Calculated properties

MACE-MPA-0 (machine-learned potential) run on SrCuSb in P-6m2 finished: elastic tensor component C44 = 24.49 GPa, ν_VRH = 0.210, speed of sound (longitudinal, polycrystalline) = 3.803 km s⁻¹, polycrystalline transverse sound velocity = 2.305 km s⁻¹, θD from elastic constants = 252.8 K [observed: SrCuSb (P63/mmc): longitudinal speed of sound = 4.237 km/s (polycrystal, 295 K, ultrasonic pulse), transverse speed of sound = 2.5 km/s (polycrystal, 295 K, ultrasonic pulse), Debye temperature = 279 K (polycrystal, from elastic constants, from room-temperature ultrasonic sound velocities)]
PET-OMAD-S (machine-learned potential) run on MoIr2Al in P4/mmm finished: elastic tensor component C44 = 184.8 GPa, ν_VRH = 0.261, speed of sound (longitudinal, polycrystalline) = 5.603 km s⁻¹, polycrystalline transverse sound velocity = 3.187 km s⁻¹, θD from elastic constants = 437.9 K